DFT-PBEsol predicts that NaTl3Br4 (Cmmm) (remark: without LO-TO splitting) has a highest optical phonon frequency at Γ of 115 cm⁻¹. PET-OMat-S (machine-learned potential) gives CaAuInGa (C2/m) (at 3 GPa) (remark: without LO-TO splitting) a highest optical phonon frequency at Γ of 201 cm⁻¹. DFT-PBEsol predicts that KZn2BO3Cl2 (R32) (-0.75% biaxial strain in the (0001) plane) (remark: without LO-TO splitting) has a highest optical phonon frequency at Γ of 1268 cm⁻¹. DFT-PBEsol gives MgP4 (P21/c) (at 2.5 GPa) (remark: without LO-TO splitting) a highest optical phonon frequency at Γ of 488 cm⁻¹. DFT-HSE06 predicts that BeMg3Se2Te2 (Pmm2) (remark: without LO-TO splitting) has a highest optical phonon frequency at Γ of 463 cm⁻¹. AM05 predicts that Bi2O2Se (I4/mmm) (+3% shear deformation between [001] and [110]) (remark: without LO-TO splitting) has a highest optical phonon frequency at Γ of 442 cm⁻¹. DFT-PBEsol predicts that Sr2ScAlO6 (Fm-3m) (remark: without LO-TO splitting) has a highest optical phonon frequency at Γ of 723 cm⁻¹. MACE-MPA-0 (machine-learned potential) gives NaBiHf2O6 (Imm2) (-1% [001] uniaxial strain) (remark: without LO-TO splitting) a highest optical phonon frequency at Γ of 758 cm⁻¹. rev-vdW-DF2 gives ZrNbSe2Te2 (P2/m) (remark: without LO-TO splitting) a highest optical phonon frequency at Γ of 251 cm⁻¹. MACE-MPA-0+D3(BJ) (machine-learned potential) gives LuHOSe (P21/m) (remark: without LO-TO splitting) a highest optical phonon frequency at Γ of 3226 cm⁻¹. PET-OMAD-S (machine-learned potential) predicts that RuGe (Pm-3m) (remark: without LO-TO splitting) has a highest optical phonon frequency at Γ of 169 cm⁻¹. DFT-PBEsol predicts that Cs2Pd3Se4 (Fmmm) (remark: without LO-TO splitting) has a highest optical phonon frequency at Γ of 254 cm⁻¹. DFT-HSE06 predicts that HfNbCN (I41md) (remark: without LO-TO splitting) has a highest optical phonon frequency at Γ of 660 cm⁻¹. PET-OMat-S (machine-learned potential) gives Hg2SeTe (R3m) ((11-20)-plane biaxial strain: +4.5%) (remark: without LO-TO splitting) a highest optical phonon frequency at Γ of 140 cm⁻¹. DFT-r2SCAN gives Be2Cd3SeS4 (Cm) (remark: without LO-TO splitting) a highest optical phonon frequency at Γ of 538 cm⁻¹. DFT-PBEsol gives In4GaPAs4 (Imm2) (uniaxially strained by -2.4% along [010], zero transverse strain) (remark: without LO-TO splitting) a highest optical phonon frequency at Γ of 320 cm⁻¹. DFT-r2SCAN gives KBrF2 (P63/mmc) (remark: without LO-TO splitting) a highest optical phonon frequency at Γ of 509 cm⁻¹. rVV10 predicts that ZrNb2Te6 (P-31m) (remark: without LO-TO splitting) has a highest optical phonon frequency at Γ of 228 cm⁻¹. PET-OMat-S (machine-learned potential) predicts that Ti2Nb3CN4 (P-6m2) (remark: without LO-TO splitting) has a highest optical phonon frequency at Γ of 644 cm⁻¹. DFT-HSE06 gives FeSi2 (P42/mnm) (in the FeGe2 lattice) (remark: without LO-TO splitting) a highest optical phonon frequency at Γ of 437 cm⁻¹. MACE-MPA-0 (machine-learned potential) predicts that CrCuTe4 (P2/m) ((100)-plane biaxial strain: -1.5%) (remark: without LO-TO splitting) has a highest optical phonon frequency at Γ of 211 cm⁻¹. HSEsol gives TaRu5Si4 (P4/mmm) (at 8 GPa) (remark: without LO-TO splitting) a highest optical phonon frequency at Γ of 496 cm⁻¹. rVV10 gives In2Bi2Se5 (P-3m1) ((0001)-plane biaxial strain: -1.5%) (remark: without LO-TO splitting) a highest optical phonon frequency at Γ of 163 cm⁻¹. DFT-r2SCAN gives SrPdAg4 (P-6m2) (on the lattice of SrPdCu4) (remark: without LO-TO splitting) a highest optical phonon frequency at Γ of 347 cm⁻¹. PET-MAD-S 1.6 (machine-learned potential) gives zinc-blende InSb (F-43m) (+2.4% [110] uniaxial strain) (remark: without LO-TO splitting) a highest optical phonon frequency at Γ of 175 cm⁻¹. When unstrained InSb (zinc blende, F-43m) is measured, the highest zone-centre phonon is 180 cm⁻¹ (Raman spectroscopy). HSEsol predicts that LaCu2P2 (I4/mmm) (remark: without LO-TO splitting) has a highest optical phonon frequency at Γ of 274 cm⁻¹. HSEsol gives AgSO3 (P21/m) (remark: doubtful: this method may have relaxed the cell to another structure than the given one; without LO-TO splitting) a highest optical phonon frequency at Γ of 1133 cm⁻¹. DFT-r2SCAN gives L12 Fe3Pt ((110) in-plane biaxial strain of +2.4%, no out-of-plane cell relaxation) (remark: without LO-TO splitting) a highest optical phonon frequency at Γ of 254 cm⁻¹. HSEsol+SOC gives LiCu3TiTe4 (P-43m) ((111)-plane biaxial strain: +4.5%) (remark: without LO-TO splitting) a highest optical phonon frequency at Γ of 302 cm⁻¹. DFT-r2SCAN predicts that CdGeSe2 (P4/mmm) (remark: without LO-TO splitting) has a highest optical phonon frequency at Γ of 154 cm⁻¹. GFN1-xTB (tight binding) gives Cu7Te (Fm-3m) (remark: without LO-TO splitting) a highest optical phonon frequency at Γ of 178 cm⁻¹. DFT-PBEsol predicts that In5P2As3 (C2) (remark: without LO-TO splitting) has a highest optical phonon frequency at Γ of 315 cm⁻¹.